Simulation summary

Q: What does r2SCAN+U give for orthorhombic PdFeKF6 [Imma]?
A: The maximum local moment m_max is 4.06 μ_B, the spontaneous magnetization is 0.24 T and the energy by which FM order is favored over the best competing order is -61.2 meV per magnetic atom.

Q: What does DFT-r2SCAN give for orthorhombic AuK2Sb [Cmcm]?
A: The average volume per atom is 34 Å³/atom.

Q: What does DFT-r2SCAN give for WReAl2 [P4mm]?
A: The average volume per atom is 15 Å³/atom.

Q: What does r2SCAN+U+V (U and V by linear response) give for FeTaO4 [I41md] (element: Fe)?
A: The maximum local magnetic moment (r2SCAN+U+V) is 4.04 μ_B.

Task: estimate the DFT-r2SCAN result for Zr2Ti4Ag3 [I4/mmm].
Answer: formation enthalpy 0.0 eV atom⁻¹

Q: What does DFT-r2SCAN give for CsSn2BS6 [P1]?
A: The magnetic moment is 0.0 μB/atom.

Task: estimate the DFT-r2SCAN result for Sc2MnFeSi2 [Pmc21].
Answer: maximum spin polarization of the current over all directions 23 %, maximum altermagnetic splitting ΔE_max 0.35 eV, mean altermagnetic spin-splitting energy ⟨ΔE⟩ 0.043 eV and energy of the lowest non-altermagnetic order relative to the lowest altermagnetic order 6.9 meV per magnetic atom

Q: What does DFT-PBE give for tetragonal SiB2O4F2 [I-42d]?
A: The formation enthalpy is -2.6 eV atom⁻¹.

Q: What does r2SCAN+U give for orthorhombic Mn2ClF3 [Imm2]?
A: The maximum altermagnetic splitting ΔE_max is 0.25 eV, the mean altermagnetic spin-splitting energy ⟨ΔE⟩ is 0.043 eV and the energy of the lowest non-altermagnetic order relative to the lowest altermagnetic order is 6.9 meV per magnetic atom.

Task: estimate the r2SCAN+rVV10 result for monoclinic Fr4Sb2S5 [P2/c].
Answer: calculated E_gap 2.7 eV

Task: estimate the DFT-r2SCAN result for Cr3ReB2 [Fdd2] (no spin).
Answer: density 10.23 g/cm³, E_coh 5.32 eV atom⁻¹ and N(EF) 0.697 per eV per atom

Q: What does r2SCAN+U, from the elastic constants give for AcBi2NiReO9 [P21]?
A: The vL (polycrystal) is 3.92 km/s, the transverse elastic wave velocity vt of the polycrystalline material is 2.31 km/s and the Debye temperature (TD) derived from the elastic tensor is 315 K.

Task: estimate the DFT-PBE result for Li6Sb [Immm].
Answer: density 2.01 g/cm³, signed distance to the hull of all other phases (positive above) 152 meV/atom, E_coh 1.98 eV atom⁻¹ and N(EF) 0.34 per eV per atom

Task: estimate the DFT-r2SCAN result for hexagonal UB2 [P6/mmm] (spin-restricted).
Answer: modulus of rigidity (G) 225 GPa and tensile modulus 499 GPa
As measured, UB2 (P6/mmm) has a shear modulus of 130 GPa and a Young's modulus of 316.3 GPa (polycrystal, resonant ultrasound).

Task: estimate the DFT-PBE result for inverse perovskite BaLiH3.
Answer: magnetic moment 0.0 μB/atom

Q: What does DFT-r2SCAN give for orthorhombic NpLi2Se3 [Cmmm]?
A: The maximum local moment m_max is 3.04 μ_B and the spontaneous magnetization is 0.00 T.

Task: estimate the linear response in PBEsol result for tetragonal Be2Ni4KAs2 [P4/mmm].
Answer: λep 0.26

Task: estimate the r2SCAN+rVV10 result for trigonal VCrAsBr2 [P-3m1].
Answer: maximum local moment m_max 2.91 μ_B and spontaneous magnetization 0.00 T

Q: What does DFT-HSE06 give for tetragonal TiPb2O6 [P42/mnm]?
A: The calculated minimum vertical gap between the valence and conduction bands is 2.31 eV.

Task: estimate the DFT-r2SCAN result for Y2Hf2O7 [Cmcm].
Answer: density 7.76 g/cm³ and E_coh 7.51 eV atom⁻¹

Q: What does DFT-HSE06 give for trigonal CaAlCH [P3m1]?
A: The calculated E_gap is 1.8 eV.

Task: estimate the DFT-r2SCAN result for orthorhombic Th2CrN3 [Immm].
Answer: formation enthalpy -1.6 eV atom⁻¹

Q: What does DFT-PBEsol give for orthorhombic Bi3NF6 [Pbcm] (compare: mixture)?
A: The volume V from the PBE functional revised for solids (PBEsol) is 14.73 Å³/atom and the formation energy calculated with the PBEsol functional is -1.846 eV atom⁻¹.

Task: estimate the r2SCAN+U result for MgFeO2 [C2/c].
Answer: maximum local moment m_max 3.40 μ_B, spontaneous magnetization 0.00 T and energy by which FM order is favored over the best competing order -25 meV per magnetic atom

Task: estimate the DFT-r2SCAN result for tetragonal Mo3V [P4/mmm].
Answer: formation enthalpy -0.1 eV atom⁻¹

Q: What does a study of an altermagnet's splitting in HSE06 (with r2SCAN's k-mesh correction) give for orthorhombic FeVO4H2 [Fdd2] (remark: from a coarse k-mesh)?
A: The mean AM spin splitting at the HSE06 level is 0.029 eV.

Task: estimate the DFT-PBE result for monoclinic TiCaBaO4 [P21/m].
Answer: average volume per atom 17 Å³/atom

Task: estimate the r2SCAN+rVV10 result for trigonal TcV2O6Cl2 [P-3m1].
Answer: density 3.42 g/cm³ and E_coh 5.35 eV atom⁻¹

Task: estimate the r2SCAN+D4 result for rhombohedral Pt2Te3 [R-3m].
Answer: magnetic moment 0.0 μB/atom

Task: estimate the DFT-r2SCAN result for orthorhombic NbRbTeO6 [Imma].
Answer: density 4.89 g/cm³, signed distance to the hull of all other phases (positive above) -93 meV/atom and E_coh 5.00 eV atom⁻¹

Task: estimate the DFT-r2SCAN result for PaCuSi [P63/mmc].
Answer: density 9.79 g/cm³, signed distance to the hull of all other phases (positive above) -41 meV/atom, E_coh 5.45 eV atom⁻¹ and N(EF) 0.42 per eV per atom

Task: estimate the DFT-r2SCAN result for Bi2InO4Cl [P4/mmm].
Answer: modulus of rigidity (G) 33 GPa and tensile modulus 88 GPa